DFT results

- AuFeY2 [P4/mmm, No. 123]: WC average volume per atom 20.5 Å³ per atom
- 2H-CuYO2, -3% biaxial strain in the (0001) plane: vdW-DF-cx effective mass of electrons 0.67 m0
- Sn3Br4I2 [P-3m1, No. 164], +2% biaxial strain in the (0001) plane: LDA (remark: doubtful: the result may have an error that comes from the set-up or the analysis) effective mass of electrons 0.58 m0
- La3In2Ga [P-3m1], -0.8% biaxial strain in the (11-20) plane: mBEEF DOS near E_F (about ±0.2 eV) 0.528 states/eV per atom
- Pt4NiCu5 [P4/mmm]: EAM (force field) (remark: doubtful: it relaxed to a cell whose proportions differ from the given one's by over 8%) elastic stiffness constant C44 80.80 GPa, Poisson's ratio ν_H in the Hill approximation 0.367, speed of sound (longitudinal, polycrystalline) 3.986 km/s, aggregate shear-wave velocity V_S 1.827 km/s, Debye temperature Θ_D from the average sound velocity 264.2 K
- AlLiCs2H6 [Fm-3m, No. 225], on the lattice of Rb2LiAlH6: DSH strong-absorption onset (α = 10 μm⁻¹) 6.311 eV, spectral reflectance at 589 nm 10.03 %, refractive index n (λ = 589 nm) 1.927, extinction coefficient at 589 nm 0.000, refractive index n (λ = 193 nm) 3.078, extinction coefficient at 193 nm 0.314
- CaPbC2O6 [R-3]: PBE0-1/3 calculated band gap 7.13 eV
- Ga4AlBN6 [P3m1]: PBEsol min. optical phonon freq. at Γ (imag. as negative) 76.10 cm-1, orientationally averaged electronic relative permittivity ε_r,∞ 5.515, static refractive index n(0) averaged over directions 2.349, birefringence Δn (n_e − n_o) -0.018
- GaAlN2 [P3m1, No. 156]: HSE06 mass per unit volume 5.900 g/cm^3, average distance from each atom to its closest neighbor 2.052 Å, a 2.916 Å, c 14.30 Å
- Cu4AuCa2As3 [P-4m2, No. 115]: optB88-vdW calculated band gap 0.00 eV
- HgNi6Mn [P-6m2, No. 187], on the lattice of MnNi6Zn: r2SCAN-L DOS near E_F (about ±0.2 eV) 0.860 states/eV per atom, spin polarization near E_F -51.55 %, maximum local spin moment 3.441 μ_B
- CdK2Cl4 [C2/m, No. 12]: PBEsol (remark: without LO-TO splitting) top zone-centre optical mode 236 cm-1
- SbN2F5 [Immm, No. 71]: GW (G0W0 from HSE06) calculated minimum vertical band gap 9.941 eV
- Zn2SnGeAs4 [Ama2]: PBEsol average volume per atom 23.8 Å³ per atom
- RbCaCl3 [P4/mbm]: r2SCAN average volume per atom 30.2 Å³ per atom
- Ta3SnO8 [P2]: PBEsol average volume per atom 12.7 Å³ per atom
- C6H7NO3 [P21/m], at 1.5 GPa: PET-OMAD-S+D3(BJ) (machine-learned potential) (remark: without LO-TO splitting) top zone-centre optical mode 3145 cm-1
- Sr2SiGeH12 [R-3m], -1.2% biaxial strain in the (0001) plane: GLLB-SC (remark: doubtful) orientationally averaged effective hole mass (harmonic average) 1.016 m0
- NiPtIr2 [Cmcm, No. 63]: MS-PBEl (remark: doubtful: it includes the strain energy of another functional's geometry) ΔE (vs. I-4m2 phase) 87.41 meV/atom
- Zn4SeTe2S [Cm], +1.6% uniaxial strain along [001]: DSH calculated band gap 2.05 eV
- AlGaPAs [Pmm2, No. 25], -3% biaxial strain in the (001) plane, other dimensions held: MS2 calculated band gap 1.29 eV
- ZrPbO3 [R-3c, No. 167], +3% shear strain between [1-100] and [0001]: HSE06+BSE spectral reflectance at 589 nm 20.24 %, refractive index n (λ = 589 nm) 2.636 [measured: unstrained ZrPbO3 (Pbam): refractive index = 2.18 (at 589 nm, middle principal value)]
- Al2Mn3Si [Cmmm, No. 65]: PBEsol speed of sound (longitudinal, polycrystalline) 7.041 km/s, aggregate shear-wave velocity V_S 3.915 km/s, Debye temperature Θ_D from the average sound velocity 564.9 K
- Rh3Ta [P6_3/mmc, No. 194]: r2SCAN calculated band gap 0.00 eV
- Ni5Nb2Ta2 [Immm, No. 71]: r2SCAN ΔE_f -0.10 eV per atom
- Yb2CN2O2 [P-3m1, No. 164]: PBEsol+SOC (remark: 4f levels left out) calculated minimum vertical band gap 3.912 eV
- MoAs2 [Cmc21], at 3 GPa: r2SCAN maximum distance from As to its first-shell neighbors 2.596 Å, (V − V_0)/V_0 -1.886 %
- Bi2WO6 [C2/m]: r2SCAN average volume per atom 13.9 Å³ per atom [measured: volume = 14.40 Å³/atom (diffraction)]
- Co3Fe2 [P3m1, No. 156], -2% uniaxial strain along [0001]: TASK DOS near E_F (about ±0.2 eV) 0.998 states/eV per atom, spin polarization near E_F -77.37 %, maximum local spin moment 2.802 μ_B
- AlIn2P2As [P3m1, No. 156], +1.6% biaxial strain in the (0001) plane: TASK calculated band gap 1.69 eV
- Zn2PbNa2S4 [C2/m, No. 12]: HSE06 calculated minimum vertical band gap 2.506 eV
- HfFe2 [Fd-3m]: PBEsol net magnetization 1.01 μB per atom [measured: saturation moment per atom = 0.973 μB (MgCu2 type)]